{"compound": "B2 MnNi", "space_group": "No. 221", "system": "under uniaxial strain of -2% in the [001] direction", "method": "HSE06", "mean atomic volume [A^3/atom]": 12.9, "experimental value": "unstrained MnNi (Pm-3m): volume = 13.23 Å³/atom (diffraction)"}